First-principles data

NbCo3Zn2 in P4/mmm by PET-OMat-S (machine-learned potential) -> G_Hill 53.78 GPa, polycrystalline Young's modulus (Hill) 145.0 GPa, elastic tensor component C11 193.4 GPa, elastic tensor component C12 165.4 GPa, elastic tensor component C13 119.0 GPa, elastic tensor component C33 235.7 GPa
MnFe14Co in Cmmm, -1% uniaxial strain along [100] by PET-OMat-S (machine-learned potential) -> energy difference ΔE with respect to the unstrained lattice 0.590 meV/atom, uniaxial tensile stress (negative in compression) -1.691 GPa
Fe2Ni3Ge in P-3m1, at 1.5 GPa by CHGNet 0.3.0 (machine-learned potential) -> atomic volume 12 A^3/atom
CsAu in Pm-3m, at 4 GPa by DFT (PBEsol) -> atomic volume 31 A^3/atom; vs experimental value: CsAu (Pm-3m) at ambient pressure: volume 38.60 Å³/atom (293 K, diffraction)
V3IrN in Pm-3m by PBEsol+DMFT -> theoretical VBM–CBM gap 0.0 eV
PdTe2Br6 in P-1 by r²SCAN+D3(BJ) -> ρ 4.664 g/cc, average nearest-neighbour interatomic distance 2.494 angstrom, lattice parameter a 5.144 angstrom, b lattice parameter 6.747 angstrom, unit-cell edge length c 9.196 angstrom, mean distance between the tellurium site and the 3 closest atoms 2.538 angstrom
NbTaS2Se2 in C2/m by r²SCAN+D3(BJ) -> electronic density of states near the Fermi level (within about 0.2 eV) 0.533 states/eV per atom
YSeCl in Pmmn by r²SCAN+D3(BJ) -> median energy of optical transitions 6.633 eV
TiRh2Al5 in P2/m by DFT (LDA) -> theoretical VBM–CBM gap 0.0 eV
TaAu2Pd in Pmmn by DFT (r2SCAN) -> electronic density of states near the Fermi level (within about 0.2 eV) 0.514 states/eV per atom
LaMnNP in P4/nmm, +1.5% biaxial strain in the (001) plane by DFT (PBEsol) -> lattice parameter a 3.822 angstrom, unit-cell edge length c 8.063 angstrom, ρ 6.732 g/cc, average nearest-neighbour interatomic distance 2.041 angstrom, shortest La–neighbor distance in the first coordination shell 2.462 angstrom, longest La–neighbour distance in the first coordination sphere 2.712 angstrom
Pb3ZnS4 in R-3m by PET-MAD-S 1.6 (machine-learned potential) (remark: without LO-TO splitting) -> highest optical phonon frequency at Γ 264 cm-1
InGa2Sb3As6 in P3m1 by rev-vdW-DF2 -> electronic density of states near the Fermi level (within about 0.4 eV) 0.338 states/eV per atom
Li4SnS4 in I-42m by DFT (LDA) -> ΔHf -1.0 eV atom⁻¹
Mo3CoPt2Ni2 in Pmmm by PET-OMat-S (machine-learned potential) -> bulk elastic modulus 234 GPa
Ni7Sn in Fm-3m by DFT (r2SCAN) -> net magnetic moment μ 0.5 Bohr magnetons per atom
NaLaZr2O6 in R3 by hybrid DFT (HSE06) -> lattice parameter a 5.736 angstrom, unit-cell edge length c 14.25 angstrom, ρ 5.404 g/cc, average nearest-neighbour interatomic distance 2.132 angstrom, shortest interatomic distance involving Zr 2.047 angstrom
Mg4ScAg5 in P4/mmm by DFT (r2SCAN) -> theoretical VBM–CBM gap 0.0 eV
In2Al4N3As3 in Cm by hybrid DFT (HSE06) -> electronic density of states near the Fermi level (within about 0.4 eV) 0.036 states/eV per atom
Nb4Mn4Ru4Al3Ga in P-43m by DFT (PBEsol) -> net magnetic moment μ 0.2 Bohr magnetons per atom
hexagonal perovskite BaNiO3 by DFT (r2SCAN) -> theoretical minimum direct band gap 1.729 eV
Y4NO3 in Pm-3m by DFT (PBEsol) -> lowest optical phonon frequency at Γ (imaginary shown as negative) 166.3 cm-1
V3Cr3Ge2 in R32 by DFT (r2SCAN) -> electronic density of states near the Fermi level (within about 0.2 eV) 0.468 states/eV per atom
HgCd3SeTe3 in Cm by PET-OMAD-S+D3(BJ) (machine-learned potential) (remark: without LO-TO splitting) -> highest optical phonon frequency at Γ 176 cm-1